Relaxed structures from a DFT study of Mn on Pb's site in PbS (Fm-3m)

They can include metastable forms and reference structures, such as a clean host or a free molecule. Learned potentials proposed many of the starting structures, and made any amorphous part.

A periodic cell (MnPb26S27, charge +3), relaxed in r2SCAN+rVV10:
54
Lattice="8.9129 0 -8.9129 0 8.9129 -8.9129 8.9129 8.9129 0" pbc="T T T"
Pb 5.99 8.901 -14.868
Pb 11.812 8.908 -14.891
S 11.873 11.859 -14.867
Pb 14.842 11.896 -14.864
Pb 11.924 14.813 -14.862
S 14.872 14.87 -14.939
Pb 8.914 5.993 -14.815
Pb 8.917 11.821 -14.829
S 8.891 8.904 -14.673
Pb 8.927 2.995 -11.888
S 8.892 5.886 -11.872
Pb 3.02 8.9 -11.907
S 5.876 8.896 -11.9
Pb 8.946 8.915 -11.939
S 11.908 8.903 -11.947
Pb 14.785 8.907 -11.916
S 14.849 11.839 -11.932
S 8.899 11.91 -11.88
Pb 11.932 11.911 -11.887
Pb 8.936 14.817 -11.886
Pb 14.843 14.81 -11.872
S 11.829 14.862 -11.886
S 2.283 8.898 -9.057
S 8.923 2.255 -8.979
S 6.001 5.979 -8.978
S 15.44 8.9 -8.994
S 6.022 11.806 -8.965
S 8.911 15.534 -8.972
Pb 6.053 2.94 -8.931
Pb 2.941 5.992 -8.918
Pb 8.971 6.024 -8.853
S 11.85 5.973 -8.923
Pb 6.079 8.912 -8.859
Pb 11.995 8.91 -8.868
Pb 2.929 11.819 -8.915
S 11.872 11.809 -8.917
Pb 8.964 11.856 -8.861
Pb 6.061 14.886 -8.92
S 8.973 8.93 -8.728
S 5.967 2.936 -6.015
Pb 3.009 2.995 -5.954
Pb 5.939 5.922 -5.954
S 2.95 5.957 -5.965
S 11.877 8.908 -5.966
S 8.909 5.936 -5.936
S 5.919 8.907 -5.936
Pb 8.927 8.914 -5.909
S 8.916 11.871 -5.938
S 2.919 2.935 -2.965
Pb 5.929 2.997 -2.966
Pb 3.014 5.901 -2.967
S 5.933 5.952 -3.032
S 8.894 8.897 -2.59
Mn 8.872 8.899 -0.466

A periodic cell (MnPb26S27, charge +3, atomic moments summing to 2.4 μB), relaxed in r2SCAN+rVV10 with forces of up to 0.17 eV/Å left:
54
Lattice="8.9129 0 -8.9129 0 8.9129 -8.9129 8.9129 8.9129 0" pbc="T T T"
S 8.931 8.918 -15.258
Pb 14.846 11.89 -14.862
Pb 11.891 14.853 -14.861
S 14.865 14.869 -14.88
S 11.901 11.883 -14.85
Pb 5.959 5.946 -11.867
S 8.896 5.959 -11.891
Pb 2.979 8.915 -11.878
S 5.945 8.908 -11.875
Pb 8.934 8.91 -11.899
S 11.848 8.913 -11.862
S 8.915 11.846 -11.866
Pb 11.885 11.892 -11.902
S 14.863 11.867 -11.88
S 11.859 14.869 -11.881
Pb 8.913 2.968 -11.844
Pb 14.883 8.915 -11.847
Pb 8.93 14.879 -11.823
S 8.921 2.649 -8.912
Pb 11.824 2.946 -8.931
Pb 5.987 2.964 -8.919
S 5.943 5.955 -8.933
Pb 8.921 5.955 -8.91
S 11.864 5.979 -8.92
S 2.665 8.918 -8.911
Pb 5.895 8.911 -8.907
S 8.917 8.914 -8.919
Pb 11.935 8.915 -8.927
S 15.17 8.908 -8.926
S 5.964 11.846 -8.919
Pb 8.91 11.869 -8.925
S 11.884 11.872 -8.904
Pb 6.012 14.878 -8.902
Pb 11.847 14.865 -8.912
S 8.91 15.179 -8.925
Pb 8.904 2.947 -6.011
S 5.97 2.957 -5.953
S 2.965 5.959 -5.958
S 8.913 5.979 -5.971
Pb 2.949 8.911 -5.988
S 5.982 8.913 -5.975
S 11.883 8.919 -5.961
Pb 14.854 8.912 -5.955
Pb 11.874 11.882 -5.964
Pb 8.921 14.861 -5.987
Pb 5.945 5.936 -5.935
Pb 8.897 8.915 -5.931
S 8.932 11.866 -5.946
S 2.966 2.957 -2.954
Pb 5.941 2.973 -2.971
Pb 2.984 5.937 -2.975
S 5.926 5.942 -2.988
S 8.899 8.909 -2.584
Mn 8.915 8.912 -0.006

A periodic cell (MnPb26S27, charge +1, atomic moments summing to 3.9 μB), relaxed in r2SCAN+rVV10:
54
Lattice="8.9129 0 -8.9129 0 8.9129 -8.9129 8.9129 8.9129 0" pbc="T T T"
Mn 8.922 8.902 -17.777
Pb 11.848 11.848 -17.816
S 8.93 8.906 -15.082
Pb 5.973 8.913 -14.871
Pb 8.932 11.854 -14.896
S 11.883 11.892 -14.87
Pb 11.899 14.859 -14.85
S 14.864 14.855 -14.886
Pb 5.958 5.944 -11.869
S 8.886 5.961 -11.895
Pb 11.891 5.952 -11.872
Pb 2.953 8.91 -11.855
S 5.91 8.899 -11.885
Pb 8.916 8.921 -11.934
S 11.843 8.911 -11.892
Pb 5.962 11.882 -11.866
S 8.887 11.887 -11.898
Pb 11.897 11.874 -11.871
S 14.826 11.877 -11.908
S 11.853 14.854 -11.891
Pb 8.924 2.933 -11.817
Pb 8.928 14.895 -11.827
S 8.903 2.549 -8.941
Pb 6.017 2.934 -8.903
S 11.853 5.937 -8.92
Pb 2.942 5.973 -8.91
S 5.931 5.97 -8.94
Pb 8.934 6.033 -8.906
S 2.776 8.9 -8.919
Pb 5.888 8.919 -8.928
S 8.91 8.918 -8.94
Pb 11.957 8.917 -8.895
S 15.044 8.919 -8.925
Pb 8.933 11.823 -8.9
S 5.946 11.89 -8.939
S 11.868 11.855 -8.923
Pb 6.012 14.896 -8.899
S 8.907 15.251 -8.922
S 5.948 2.968 -5.976
S 2.972 5.948 -5.957
S 8.921 5.941 -5.976
Pb 0.013 5.974 -5.98
Pb 2.965 8.911 -5.962
S 5.964 8.911 -5.96
S 11.895 8.921 -5.965
S 8.918 11.865 -5.977
Pb 2.987 2.967 -5.94
Pb 5.964 5.954 -5.935
Pb 8.926 8.915 -5.863
Pb 5.965 11.877 -5.931
S 2.936 2.967 -2.98
S 5.918 5.938 -2.99
Pb 5.976 8.923 -2.946
S 8.887 8.915 -2.828

A periodic cell (MnPb26S27, charge -1), relaxed in r2SCAN+rVV10 with forces of up to 0.14 eV/Å left:
54
Lattice="8.9129 0 -8.9129 0 8.9129 -8.9129 8.9129 8.9129 0" pbc="T T T"
Pb 11.87 11.904 -17.761
Pb 14.985 14.96 -17.782
S 8.967 8.902 -15.124
Pb 8.987 11.901 -14.879
S 11.87 11.903 -14.875
S 14.845 14.874 -14.93
Pb 11.982 8.944 -14.765
Pb 11.939 14.862 -14.81
S 8.842 5.967 -11.961
S 5.882 8.912 -11.95
S 8.848 11.862 -12.026
Pb 5.973 5.958 -11.864
Pb 8.92 8.931 -11.912
S 11.86 8.92 -11.89
Pb 5.974 11.881 -11.859
S 14.799 11.873 -11.946
S 11.816 14.876 -11.9
Pb 11.933 5.952 -11.814
Pb 14.946 8.934 -11.805
Pb 11.921 11.89 -11.806
Pb 8.965 14.966 -11.752
Pb 8.949 2.979 -11.729
S 8.733 9.029 -9.099
S 8.823 1.915 -9.009
S 5.877 5.965 -8.989
S 5.805 11.854 -8.984
Pb 6.105 2.98 -8.886
Pb 8.949 5.794 -8.891
S 11.817 5.929 -8.928
S 2.701 8.9 -8.864
Pb 5.923 8.929 -8.918
Pb 11.88 8.908 -8.873
S 14.645 8.875 -8.921
Pb 8.883 11.827 -8.945
S 11.773 11.867 -8.929
S 8.918 15.63 -8.911
Pb 2.993 5.955 -8.832
Mn 0.517 8.838 -8.397
S 8.899 11.868 -6.054
Pb 5.999 0.02 -5.986
S 5.923 2.991 -6.022
S 8.905 5.925 -6.02
S 2.966 5.962 -5.954
S 5.944 8.919 -5.972
Pb 8.965 8.909 -5.951
Pb 3.007 2.968 -5.912
Pb 0.09 5.955 -5.929
Pb 6.022 5.952 -5.902
S 11.902 8.922 -5.932
Pb 6.028 11.89 -5.912
S 8.91 8.879 -3.185
S 2.898 2.995 -2.995
S 5.881 5.962 -3.039
Pb 2.935 0.025 -2.924

A periodic cell (MnPb26S27, charge -1, atomic moments summing to 4.2 μB), relaxed in r2SCAN+rVV10:
54
Lattice="8.9129 0 -8.9129 0 8.9129 -8.9129 8.9129 8.9129 0" pbc="T T T"
Pb 11.892 11.869 -17.789
S 8.922 8.916 -15.105
Pb 8.957 11.871 -14.856
S 11.857 11.883 -14.886
S 14.834 14.861 -14.908
Pb 6.012 8.915 -14.845
Pb 11.938 14.859 -14.81
Pb 5.977 5.931 -11.856
S 8.866 5.941 -11.94
S 5.91 8.914 -11.922
Pb 8.931 8.913 -11.908
S 11.85 8.913 -11.904
Pb 5.974 11.897 -11.859
S 8.868 11.858 -11.944
S 14.813 11.868 -11.93
S 11.836 14.861 -11.909
Pb 8.947 2.929 -11.803
Pb 11.921 5.944 -11.845
Pb 2.99 8.916 -11.824
Pb 11.92 11.888 -11.846
Pb 8.954 14.901 -11.808
S 8.862 2.529 -8.97
S 5.893 5.942 -8.965
S 8.843 8.914 -8.991
S 5.888 11.855 -8.963
S 8.854 15.288 -8.979
Pb 6.031 2.929 -8.884
Pb 2.982 5.966 -8.868
Pb 8.954 5.984 -8.882
S 11.81 5.957 -8.94
S 2.726 8.918 -8.911
Pb 5.926 8.911 -8.905
Pb 11.976 8.919 -8.87
S 14.873 8.902 -8.939
Pb 8.95 11.857 -8.884
S 11.805 11.876 -8.941
Pb 6.027 14.899 -8.878
Mn 0.168 8.911 -8.752
S 5.92 2.963 -5.995
S 2.947 5.946 -5.971
S 8.891 5.955 -6.023
S 5.931 8.913 -5.981
S 8.89 11.877 -6.026
Pb 3.02 2.973 -5.901
Pb 5.989 5.944 -5.911
Pb 0.051 5.964 -5.941
Pb 3.027 8.92 -5.898
Pb 8.965 8.919 -5.862
S 11.882 8.912 -5.949
Pb 5.987 11.888 -5.912
S 2.922 2.965 -2.998
S 5.899 5.95 -3.018
S 8.894 8.902 -2.964
Pb 6 8.912 -2.924

A periodic cell (MnPb26S27, charge +5), relaxed in r2SCAN+rVV10 with forces of up to 0.16 eV/Å left:
54
Lattice="8.9129 0 -8.9129 0 8.9129 -8.9129 8.9129 8.9129 0" pbc="T T T"
Mn 8.352 8.912 -17.264
S 8.598 8.913 -15.172
S 11.899 11.888 -14.861
S 14.878 14.871 -14.881
Pb 8.905 5.925 -14.82
Pb 14.811 11.919 -14.822
Pb 11.896 14.819 -14.829
S 8.914 5.945 -11.937
S 5.965 8.908 -11.854
Pb 8.998 8.915 -11.946
S 11.94 8.914 -11.939
S 8.927 11.886 -11.936
Pb 11.904 11.904 -11.915
S 14.876 11.878 -11.891
Pb 14.83 14.818 -11.898
S 11.873 14.872 -11.883
S 9.143 8.912 -9.14
Pb 8.969 6.041 -8.965
Pb 11.946 8.916 -9.001
Pb 8.958 11.784 -8.978
S 8.911 1.952 -8.903
S 5.95 5.893 -8.929
S 11.939 5.941 -8.926
Pb 14.824 5.927 -8.907
Pb 3.043 6.017 -8.925
S 3.223 8.91 -8.925
Pb 5.912 8.915 -8.933
Pb 3.037 11.807 -8.928
S 5.953 11.942 -8.925
S 11.942 11.883 -8.914
Pb 14.809 11.903 -8.915
S 8.909 15.872 -8.909
S 15.172 8.915 -8.605
S 5.969 2.958 -5.965
S 2.98 5.949 -5.962
Pb 3.001 8.915 -5.989
S 11.847 8.918 -5.961
S 8.93 11.938 -5.95
Pb 2.979 3.007 -5.93
Pb 8.897 2.985 -5.916
Pb 5.904 5.905 -5.905
S 8.925 5.885 -5.949
Pb 8.922 8.91 -5.91
S 5.804 8.914 -5.805
Pb 14.658 8.911 -5.75
S 8.924 8.912 -3.22
S 2.972 2.954 -2.961
Pb 5.911 3.004 -2.992
Pb 3 5.924 -2.997
S 5.952 5.941 -2.984
Pb 8.924 6.017 -3.045
Pb 5.986 8.913 -3.004
Pb 8.918 11.807 -3.05
Pb 11.819 8.912 -2.908

A periodic cell (MnPb26S27, charge +5, atomic moments summing to 2.3 μB), relaxed in r2SCAN+rVV10 with forces of up to 0.11 eV/Å left:
54
Lattice="8.9129 0 -8.9129 0 8.9129 -8.9129 8.9129 8.9129 0" pbc="T T T"
Pb 14.87 14.869 -17.814
S 8.833 8.905 -15.135
S 11.868 11.873 -14.873
Pb 14.836 11.884 -14.844
S 14.842 14.837 -14.828
Pb 11.888 14.864 -14.842
S 11.955 8.922 -11.958
S 8.918 5.941 -11.871
Pb 5.946 5.959 -11.887
S 5.957 8.934 -11.852
Pb 8.938 8.909 -11.928
S 8.958 11.858 -11.888
Pb 11.899 11.868 -11.895
S 14.893 11.899 -11.883
S 11.898 14.872 -11.902
Pb 11.877 17.819 -11.876
S 9.093 8.916 -9.085
S 3.118 8.913 -8.961
Pb 8.943 11.778 -8.953
S 8.858 2.321 -8.888
Pb 5.946 2.984 -8.917
S 5.922 5.936 -8.889
Pb 2.975 5.997 -8.91
Pb 8.952 6.039 -8.943
S 11.877 5.953 -8.944
Pb 5.897 8.908 -8.899
Pb 11.937 8.913 -8.93
Pb 2.97 11.825 -8.935
S 5.924 11.9 -8.886
S 11.873 11.876 -8.928
S 8.88 15.53 -8.867
S 15.104 8.927 -8.85
Mn 17.465 8.924 -8.581
Pb 8.901 2.964 -5.965
S 2.968 5.915 -5.972
Pb 2.974 8.901 -6
S 11.843 8.906 -5.964
Pb 8.907 14.853 -5.951
S 5.911 2.981 -5.921
Pb 5.928 5.946 -5.927
S 8.896 5.916 -5.932
S 5.852 8.919 -5.857
Pb 8.896 8.908 -5.885
Pb 14.798 8.909 -5.889
S 8.892 11.879 -5.929
Pb 11.881 11.875 -5.946
S 8.951 8.92 -3.094
S 3.012 2.945 -3.005
Pb 5.933 2.97 -2.977
Pb 2.985 5.967 -2.989
Pb 8.93 6.002 -2.969
Pb 5.996 8.908 -2.982
Pb 8.914 11.838 -2.976
S 5.949 5.949 -2.95

A periodic cell (MnPb26S27, atomic moments summing to 4.6 μB), relaxed in r2SCAN+rVV10:
54
Lattice="8.9129 0 -8.9129 0 8.9129 -8.9129 8.9129 8.9129 0" pbc="T T T"
Pb 11.903 11.882 -17.788
Pb 14.94 14.92 -17.796
S 8.913 8.909 -15.047
S 11.847 11.873 -14.897
S 14.821 14.85 -14.922
Pb 6 8.919 -14.846
Pb 8.963 11.886 -14.845
Pb 11.936 14.867 -14.811
S 8.865 5.939 -11.941
S 5.895 8.904 -11.942
Pb 8.932 8.921 -11.903
S 11.848 8.905 -11.919
S 8.865 11.859 -11.946
S 14.804 11.862 -11.943
S 11.821 14.851 -11.922
Pb 5.993 5.948 -11.84
Pb 11.926 5.95 -11.834
Pb 2.993 8.92 -11.832
Pb 5.988 11.89 -11.843
Pb 11.926 11.889 -11.833
Pb 8.954 14.919 -11.806
S 8.86 2.494 -8.969
S 5.892 5.938 -8.966
S 8.827 8.929 -9.006
S 5.886 11.859 -8.965
S 8.862 15.316 -8.969
Pb 6.032 2.92 -8.882
Pb 3.004 5.961 -8.87
Pb 8.948 6.036 -8.886
S 11.794 5.95 -8.947
S 2.784 8.909 -8.915
Pb 5.927 8.919 -8.906
Pb 11.961 8.922 -8.874
S 14.801 8.908 -8.933
Pb 8.954 11.845 -8.88
S 11.793 11.865 -8.945
Mn 0.26 8.907 -8.66
S 5.909 2.954 -6.008
S 2.932 5.937 -5.985
S 8.882 5.951 -6.037
S 5.914 8.903 -5.981
S 11.871 8.906 -5.958
S 8.883 11.865 -6.038
Pb 3.023 2.974 -5.897
Pb 0.054 5.957 -5.92
Pb 5.999 5.951 -5.91
Pb 3.049 8.917 -5.876
Pb 8.963 8.923 -5.876
Pb 6.001 11.888 -5.91
S 2.908 2.955 -3.01
S 5.89 5.942 -3.03
S 8.896 8.907 -3.034
Pb 0.044 2.922 -2.889
Pb 6.012 8.918 -2.908

A periodic cell (MnPb26S27, charge +2, atomic moments summing to 3.1 μB), relaxed in r2SCAN+rVV10:
54
Lattice="8.9129 0 -8.9129 0 8.9129 -8.9129 8.9129 8.9129 0" pbc="T T T"
S 8.93 8.906 -15.032
Pb 5.975 8.904 -14.872
Pb 8.926 11.844 -14.899
S 11.889 11.876 -14.87
Pb 11.907 14.847 -14.854
S 14.863 14.849 -14.888
Pb 8.917 8.908 -11.981
Pb 5.965 5.936 -11.872
S 8.899 5.939 -11.894
S 5.941 8.901 -11.894
S 11.878 8.903 -11.891
Pb 5.958 11.878 -11.879
S 8.903 11.861 -11.879
Pb 11.894 11.874 -11.889
S 14.853 11.865 -11.898
S 11.864 14.852 -11.895
Pb 8.936 14.889 -11.834
S 8.91 2.53 -8.921
Pb 6.002 2.933 -8.906
S 5.952 5.932 -8.942
S 11.865 5.949 -8.923
Pb 2.957 5.963 -8.912
Pb 8.938 6.033 -8.907
S 2.775 8.905 -8.924
Pb 5.881 8.907 -8.93
S 8.922 8.907 -8.915
Pb 11.962 8.906 -8.907
S 15.051 8.902 -8.932
Pb 2.944 11.844 -8.922
Pb 8.93 11.782 -8.919
S 5.951 11.855 -8.938
S 11.864 11.874 -8.92
Pb 6.016 14.886 -8.898
S 8.913 15.276 -8.932
Pb 2.988 2.964 -5.95
S 5.956 2.957 -5.969
S 2.97 5.94 -5.963
S 8.921 5.946 -5.98
Pb 0.024 5.96 -5.967
Pb 2.967 8.907 -5.971
S 5.956 8.904 -5.96
S 11.892 8.907 -5.958
S 8.926 11.869 -5.965
Pb 5.972 5.943 -5.939
Pb 8.923 8.905 -5.887
Pb 5.959 11.868 -5.947
S 2.957 2.954 -2.976
Pb 2.992 5.942 -2.963
S 5.934 5.931 -2.991
Pb 5.977 8.906 -2.96
Pb 11.87 8.907 -2.963
Pb 0.013 2.928 -2.936
S 8.91 8.906 -2.81
Mn 8.913 8.904 -0.028

A periodic cell (MnPb26S27, atomic moments summing to 4.6 μB), relaxed in r2SCAN+rVV10:
54
Lattice="8.9129 0 -8.9129 0 8.9129 -8.9129 8.9129 8.9129 0" pbc="T T T"
Pb 11.848 11.848 -17.79
Pb 14.916 14.889 -17.79
Pb 5.99 8.901 -14.868
S 8.911 8.899 -14.922
Pb 8.923 11.83 -14.873
S 14.833 14.837 -14.87
Pb 11.889 8.899 -14.824
S 11.859 11.86 -14.842
Pb 11.896 14.84 -14.82
Pb 8.902 8.896 -11.953
S 8.88 5.94 -11.868
S 5.926 8.89 -11.882
S 11.869 8.893 -11.885
S 8.886 11.846 -11.863
Pb 5.953 11.872 -11.853
S 14.82 11.854 -11.884
S 11.837 14.84 -11.873
Pb 8.914 2.922 -11.8
Pb 5.952 5.923 -11.85
Pb 11.893 5.929 -11.838
Pb 2.975 8.899 -11.85
Pb 14.864 8.9 -11.841
Pb 11.887 11.87 -11.843
Pb 8.918 14.867 -11.796
Mn 0.223 8.892 -9.04
S 8.88 2.487 -8.893
Pb 6.002 2.903 -8.885
Pb 2.945 5.949 -8.869
S 5.921 5.933 -8.92
S 11.828 5.937 -8.905
Pb 8.924 6.003 -8.865
S 2.784 8.892 -8.91
Pb 5.901 8.897 -8.894
S 8.834 8.895 -8.862
Pb 11.968 8.896 -8.868
S 14.847 8.889 -8.916
S 5.919 11.845 -8.914
Pb 8.923 11.789 -8.876
S 11.831 11.847 -8.898
S 8.876 15.302 -8.907
S 5.934 2.945 -5.95
S 8.896 5.937 -5.952
Pb 0.015 5.968 -5.952
Pb 2.99 2.96 -5.91
S 2.951 5.925 -5.935
Pb 5.966 5.934 -5.91
S 5.937 8.89 -5.941
Pb 8.928 8.891 -5.851
S 11.864 8.893 -5.936
S 8.903 11.836 -5.946
Pb 5.955 11.862 -5.915
S 2.932 2.945 -2.958
S 5.91 5.931 -2.97
S 8.908 8.893 -2.787

A periodic cell (MnPb26S27, atomic moments summing to 4.6 μB), relaxed in r2SCAN+rVV10 with forces of up to 0.11 eV/Å left:
54
Lattice="8.9129 0 -8.9129 0 8.9129 -8.9129 8.9129 8.9129 0" pbc="T T T"
Mn 8.909 8.945 -17.776
S 8.92 8.947 -15.023
Pb 11.87 8.941 -14.866
Pb 14.837 11.907 -14.886
S 14.885 14.896 -14.852
Pb 17.797 14.919 -14.942
S 11.9 11.911 -14.84
Pb 8.876 8.941 -11.952
Pb 11.843 5.971 -11.911
S 5.949 8.944 -11.873
S 11.87 8.948 -11.867
Pb 14.85 8.934 -11.884
S 8.912 11.888 -11.858
Pb 11.848 11.904 -11.894
S 14.859 11.909 -11.874
Pb 17.795 11.874 -11.864
Pb 14.815 14.88 -11.918
S 8.919 5.997 -11.846
S 11.885 14.897 -11.848
S 8.919 2.58 -8.908
Pb 11.806 2.964 -8.933
S 5.978 5.997 -8.907
Pb 8.872 6.037 -8.948
S 11.893 6.004 -8.888
Pb 14.867 5.994 -8.949
S 2.792 8.947 -8.905
Pb 5.864 8.939 -8.944
S 8.91 8.936 -8.927
Pb 11.944 8.945 -8.907
S 15.008 8.945 -8.909
Pb 8.887 11.833 -8.939
S 5.963 11.889 -8.912
S 11.878 11.902 -8.891
Pb 14.878 11.875 -8.938
Pb 11.793 14.917 -8.936
S 8.929 15.303 -8.901
Pb 5.952 0.027 -5.981
Pb 8.889 2.969 -6.012
Pb 5.916 5.971 -5.978
Pb 11.847 5.97 -5.972
Pb 11.86 11.914 -5.963
S 5.965 2.996 -5.945
S 2.994 5.985 -5.919
S 8.936 5.998 -5.933
S 5.959 8.947 -5.948
Pb 8.914 8.941 -5.878
S 11.885 8.95 -5.941
S 8.93 11.9 -5.945
Pb 5.915 2.993 -2.993
S 5.951 5.978 -2.955
Pb 8.869 5.994 -2.959
Pb 11.836 8.941 -2.954
S 2.966 3 -2.949
S 8.911 8.94 -2.826

A periodic cell (MnPb63S64, atomic moments summing to 4.6 μB), relaxed in r2SCAN+rVV10:
128
Lattice="-11.8838 0 11.8838 0 11.8838 11.8838 -11.8838 11.8838 0" pbc="T T T"
S -11.858 11.891 2.698
Pb -5.894 2.98 3.008
S -2.932 2.977 2.999
Pb -8.875 5.959 3.003
S -5.907 5.952 2.996
S -8.884 8.928 2.994
Pb -11.846 8.971 2.965
Pb -14.766 11.891 2.972
Pb -11.845 14.809 2.966
Pb -8.871 2.979 5.984
S -5.905 2.978 5.973
S -2.937 5.95 5.973
Pb -11.843 5.955 5.981
S -8.883 5.951 5.971
Pb -5.906 5.95 5.973
Pb -14.811 8.921 5.976
S -11.848 8.929 5.974
Pb -8.875 8.926 5.971
S -5.908 8.924 5.97
Pb -17.773 11.891 5.99
S -14.82 11.893 5.975
Pb -11.839 11.89 6.006
S -8.894 11.892 5.959
Pb -14.812 14.861 5.976
S -11.848 14.856 5.977
Pb -11.843 17.826 5.982
S -8.879 2.977 8.946
Pb -14.812 5.949 8.95
S -11.847 5.946 8.941
S -5.905 5.95 8.941
S -14.818 8.923 8.943
Pb -11.837 8.909 8.938
S -8.874 8.921 8.94
Pb -5.895 8.921 8.947
S -2.932 8.92 8.946
S -17.786 11.893 8.942
Pb -14.821 11.891 8.942
S -11.835 11.892 8.877
Pb -8.853 11.891 8.943
S -5.895 11.892 8.944
S -14.817 14.862 8.944
Pb -11.837 14.872 8.937
S -8.874 14.864 8.941
Pb -14.812 17.833 8.949
S -11.847 17.84 8.941
Pb -11.843 2.946 8.983
Pb -8.871 5.946 8.95
Pb -17.786 8.922 8.951
Pb -20.791 11.891 8.997
Pb -17.786 14.86 8.951
S -11.851 2.71 11.911
Pb -14.779 2.947 11.919
S -14.821 5.946 11.915
S -8.893 5.944 11.913
Pb -17.78 5.956 11.919
Pb -11.834 5.957 11.927
S -17.786 8.93 11.914
Pb -14.823 8.909 11.924
S -11.838 8.889 11.922
Pb -8.846 8.905 11.923
S -5.897 8.933 11.914
Pb -20.797 8.972 11.916
Mn -23.724 11.886 11.926
S -21.065 11.892 11.904
Pb -17.757 11.891 11.923
S -14.885 11.892 11.927
S -8.875 11.893 11.912
Pb -5.825 11.891 11.931
S -2.709 11.893 11.91
Pb -20.797 14.809 11.917
S -17.784 14.856 11.914
Pb -14.823 14.872 11.924
S -11.837 14.896 11.924
Pb -8.848 14.875 11.923
S -5.896 14.853 11.915
Pb -17.779 17.826 11.919
S -14.821 17.84 11.915
Pb -11.835 17.82 11.926
S -8.893 17.842 11.913
Pb -14.778 20.835 11.918
S -11.852 21.074 11.91
Pb -11.791 11.888 11.969
Pb -20.806 11.891 14.839
Pb -14.812 5.946 14.891
S -11.848 5.944 14.869
Pb -17.791 8.926 14.887
S -14.821 8.921 14.887
Pb -11.838 8.905 14.913
S -8.875 8.919 14.887
S -17.802 11.892 14.868
Pb -14.819 11.891 14.908
S -11.849 11.893 14.886
Pb -8.845 11.891 14.916
S -5.902 11.893 14.865
S -20.767 14.857 14.879
Pb -17.79 14.855 14.888
S -14.821 14.864 14.888
Pb -11.839 14.874 14.913
S -8.875 14.866 14.887
Pb -20.757 17.823 14.888
S -17.79 17.833 14.88
Pb -14.811 17.836 14.89
S -11.848 17.842 14.87
Pb -17.777 20.803 14.891
S -14.816 20.807 14.882
Pb -14.814 8.921 17.866
S -11.848 8.933 17.864
Pb -17.785 11.891 17.86
S -14.818 11.892 17.866
Pb -11.831 11.89 17.935
S -8.897 11.892 17.859
Pb -20.758 14.856 17.856
S -17.791 14.861 17.855
Pb -14.814 14.861 17.866
S -11.847 14.853 17.866
S -20.766 17.833 17.855
Pb -17.789 17.832 17.857
S -14.821 17.835 17.857
Pb -20.755 20.802 17.867
S -17.789 20.807 17.856
Pb -17.779 14.861 20.832
S -14.815 14.864 20.83
Pb -20.755 17.836 20.835
S -17.789 17.835 20.825
S -20.764 20.808 20.829
Pb -14.781 11.892 20.865
Pb -23.727 20.835 20.867
S -11.852 11.893 21.05

A periodic cell (MnPb63S64, atomic moments summing to 4.6 μB), relaxed in r2SCAN+rVV10:
128
Lattice="-11.8838 0 11.8838 0 11.8838 11.8838 -11.8838 11.8838 0" pbc="T T T"
S -11.85 11.893 2.731
Pb -5.895 2.977 3.003
S -2.931 2.977 2.999
S -5.906 5.949 2.998
Pb -8.874 5.953 3.004
S -8.881 8.923 2.997
Pb -11.845 8.962 2.962
Pb -14.772 11.891 2.967
Pb -8.875 2.976 5.983
S -5.906 2.978 5.973
S -8.88 5.949 5.971
Pb -11.841 5.95 5.981
Pb -5.9 5.95 5.978
S -2.933 5.95 5.973
Pb -14.812 8.92 5.975
S -11.847 8.927 5.968
Pb -8.875 8.922 5.972
S -5.905 8.924 5.973
Pb -17.779 11.89 5.983
S -14.819 11.892 5.971
Pb -11.837 11.891 5.997
S -8.888 11.892 5.967
Pb -14.812 14.861 5.974
S -11.847 14.859 5.969
S -8.879 2.977 8.947
Pb -14.813 5.947 8.948
S -11.847 5.949 8.949
Pb -8.873 5.947 8.948
S -5.905 5.95 8.945
S -14.819 8.92 8.943
Pb -11.841 8.908 8.936
S -8.875 8.921 8.942
S -2.931 8.924 8.946
S -17.79 11.892 8.943
Pb -14.825 11.89 8.938
S -11.845 11.893 8.896
Pb -8.855 11.891 8.938
S -5.9 11.892 8.948
S -14.819 14.864 8.943
Pb -11.842 14.873 8.936
S -8.875 14.863 8.943
Pb -14.814 17.835 8.948
S -11.847 17.835 8.949
Pb -11.844 2.941 8.992
Pb -17.787 8.921 8.95
Pb -5.896 8.921 8.95
Pb -20.795 11.891 8.991
Pb -17.788 14.861 8.95
S -11.846 2.716 11.915
Pb -14.77 2.941 11.918
S -14.813 5.949 11.915
S -8.893 5.945 11.913
Pb -17.78 5.951 11.921
Pb -11.838 5.957 11.924
S -17.793 8.926 11.915
Pb -14.825 8.909 11.92
S -11.843 8.889 11.918
Pb -8.853 8.905 11.921
S -5.898 8.932 11.914
Pb -20.799 8.963 11.917
Mn -23.701 11.887 11.948
S -21.032 11.893 11.911
Pb -17.765 11.891 11.925
S -14.866 11.892 11.916
Pb -11.812 11.89 11.949
S -8.864 11.892 11.917
Pb -5.875 11.891 11.922
S -2.711 11.892 11.916
Pb -20.8 14.82 11.917
S -17.793 14.859 11.915
Pb -14.826 14.873 11.92
S -11.843 14.896 11.919
Pb -8.853 14.877 11.921
S -5.897 14.854 11.915
Pb -17.781 17.83 11.921
S -14.813 17.836 11.915
Pb -11.837 17.822 11.924
S -8.892 17.839 11.913
Pb -14.77 20.841 11.918
S -11.846 21.071 11.914
Pb -23.729 14.82 14.845
Pb -14.813 5.947 14.889
S -11.849 5.945 14.869
Pb -17.789 8.922 14.886
S -14.819 8.921 14.886
Pb -11.84 8.905 14.908
S -8.876 8.921 14.886
Pb -20.796 11.891 14.85
S -17.795 11.892 14.874
Pb -14.823 11.891 14.906
S -11.844 11.892 14.897
Pb -8.851 11.891 14.911
S -5.901 11.893 14.869
S -20.765 14.861 14.881
Pb -17.789 14.861 14.886
S -14.819 14.863 14.887
Pb -11.841 14.876 14.909
S -8.875 14.864 14.886
Pb -20.758 17.829 14.887
S -17.79 17.835 14.882
Pb -14.813 17.835 14.889
S -11.848 17.839 14.87
Pb -17.779 20.805 14.887
S -14.815 20.807 14.883
Pb -14.812 8.92 17.865
S -11.848 8.931 17.864
Pb -17.782 11.891 17.864
S -14.813 11.892 17.861
Pb -11.839 11.891 17.887
S -8.893 11.892 17.861
Pb -20.759 14.86 17.857
S -17.789 14.861 17.857
Pb -14.812 14.861 17.865
S -11.848 14.854 17.865
Pb -23.725 17.831 17.865
S -20.765 17.835 17.855
Pb -17.784 17.831 17.862
S -14.817 17.834 17.857
Pb -20.759 20.805 17.866
S -17.79 20.806 17.856
Pb -17.78 14.861 20.834
S -14.815 14.861 20.831
Pb -20.757 17.835 20.832
S -17.789 17.834 20.829
S -20.763 20.807 20.831
Pb -14.776 11.891 20.869
Pb -23.728 20.841 20.875
S -11.845 11.892 21.048
